[DFT (PBEsol)] HfSi (Fm-3m): average volume per atom = 19 Å3/atom [measured: HfSi (Pnma): volume = 16.97 Å³/atom (diffraction)]
[MACE-MPA-0 (machine-learned potential)] Sr3Ti2SnO9 (P-3m1): incompressibility = 161 GPa
[MACE-MPA-0 (machine-learned potential)] Sn₂Ge₃Te₅ (#12): average volume per atom = 29 Å3/atom
[PBE+D3(BJ)] SnZnN₂ (#160), keeping the ZnGeN₂ lattice: calculated VBM–CBM gap = 0.0 eV
[HSE06@PBE] Sn₃SiO₈ (#71): calculated lowest direct band-gap energy E_dir = 3.268 eV
[PET-OMat-S (machine-learned potential)] Nb₃TaC₄ (#12): ΔEf = -0.6 eV atom⁻¹
[DFT (LDA)] TiZrN₂ (#166): volumetric mass density = 6.705 g/cc, mean nearest-neighbour (NN) spacing = 2.154 Å, length of lattice vector a = 3.085 Å, lattice parameter c = 15.07 Å, shortest interatomic distance involving Ti = 2.129 Å
[DFT (PBEsol)] ZrNiSi2 (Pmn21), -1.5% biaxial strain in the (010) plane: average volume per atom = 14 Å3/atom
[DFT (PBEsol)] NbBiSn₂O₆ (#25) (remark: doubtful): reciprocal of the direction-averaged inverse hole effective mass = 0.755 m_0
[PBE0] CrSe2 (P63/mmc), +2% biaxial strain in the (0001) plane, other dimensions held: calculated VBM–CBM gap = 1.6 eV [measured: CrSe2 (1H (trigonal prismatic) monolayer, P63/mmc): band gap = 0.75 eV (monolayer, film, nanostructure, scanning tunneling spectroscopy)]
[PBE+D3(BJ)] Mo₂SSe₂Te (#11), biaxially strained by -1.2% in the (001) plane: reciprocal of the direction-averaged inverse hole effective mass = 1.338 m_0, strain energy Es = 3.916 meV/atom, mean in-plane stress σ∥ (positive = tensile) = -2.461 GPa
[DFT (PBE)] ZnMgTe₂ (#160) (remark: without LO-TO splitting): highest phonon wavenumber at q = 0 (without LO–TO splitting) = 253 cm⁻¹
[DFT (PBEsol)] Sn₂TiZrS₈, nanosheet, +0.75% in-plane biaxial strain: mean nearest-neighbour (NN) spacing = 2.466 Å, separation of the outermost nuclei along the surface normal = 2.910 Å, shortest Ti nearest-neighbour distance = 2.373 Å, maximum distance from Ti to its first-shell neighbors = 2.562 Å
[PET-OMAD-S (machine-learned potential)] B₄SbP₃ (#215): ΔEf = -0.1 eV atom⁻¹
[DFT (PBEsol)] WSi₃O₈ (#5), uniaxial strain ε = +2% along [001]: average volume per atom = 17 Å3/atom
[DFT (PBEsol)] AgPt2BiO4 (I4/mmm): electronic density of states near the Fermi level (within about 0.2 eV) = 0.990 states/eV per atom
[AM05] cubic Laves phase NaAu₂: electronic density of states near the Fermi level (within about 0.2 eV) = 0.243 states/eV per atom
[PET-OMat-S (machine-learned potential)] V₂Ti₃C₂N₃ (#160): elastic constant C44 = 161.6 GPa, ν (Hill average) = 0.257, longitudinal sound speed in the polycrystalline material = 9.289 km s⁻¹, polycrystalline shear wave velocity = 5.310 km s⁻¹, elastic Debye temperature θD = 830.9 K
[DFT (PBEsol)] MgNaF₃ (#62), uniaxial strain ε = +4.5% along [100]: average volume per atom = 11 Å3/atom [measured: unstrained MgNaF3 (Pnma): volume = 11.15 Å³/atom (50 K, diffraction)]
[PET-OMat-S (machine-learned potential)] Zn6S5Te (P3m1): lowest q = 0 optical phonon frequency ν_opt (minus sign if imaginary) = 32.70 cm⁻¹
[DFT (PBEsol)] Pb₂C (#44), pressure: 4 GPa (remark: doubtful): lattice constant b = 12.48 Å, lattice parameter c = 6.013 Å
[DFT (PBEsol)] Na₂SeO₃ (#150), biaxially strained by +2.25% in the (0001) plane: strain perpendicular to the (0001) plane = -1.183 %
[DFT (PBE)] IrCoGeSi (#31) (remark: doubtful: it relaxed to a cell whose proportions differ from the given one's by over 8%): average volume per atom = 14 Å3/atom
[DFT (PBE)] PdLi₂H₄ (#139), biaxially strained by -3% in the (001) plane: average volume per atom = 9 Å3/atom
[DFT (PBEsol)] Fe6PtNi (P4/mmm), -1% uniaxial strain along [100]: average volume per atom = 12 Å3/atom
[revTPSS] ZnCdTe₂ (#160): conduction-band effective mass = 0.08 m_0
[DFT (PBEsol)] TaBiSr₂O₆ (#38), shear strain of +1.5% between the [001] and [100] directions: mean nearest-neighbour (NN) spacing = 2.084 Å, shortest Bi nearest-neighbour distance = 2.207 Å, maximum distance from Bi to its first-shell neighbors = 2.366 Å
[DFT (PBEsol)] Nb₂TaC₃ (#155), ε = +3% along [0001], all other strain components zero: lowest q = 0 optical phonon frequency ν_opt (minus sign if imaginary) = 149.4 cm⁻¹
[DFT (PBE)] Ge₂Ga₂Te₅ (#164): electronic density of states near the Fermi level (within about 0.2 eV) = 0.366 states/eV per atom
[PET-OMat-S (machine-learned potential)] NiLi₂SiO₄ (#42) (remark: doubtful): incompressibility = 98 GPa
[HSE06@PBE] ZrSSe, nanosheet (remark: doubtful): E_vac − E_VBM = 6.4 eV
[PBE+D4] ZnHgTe₂ (#115), uniaxial strain ε = -1.5% along [110] (remark: without LO-TO splitting): highest phonon wavenumber at q = 0 (without LO–TO splitting) = 146 cm⁻¹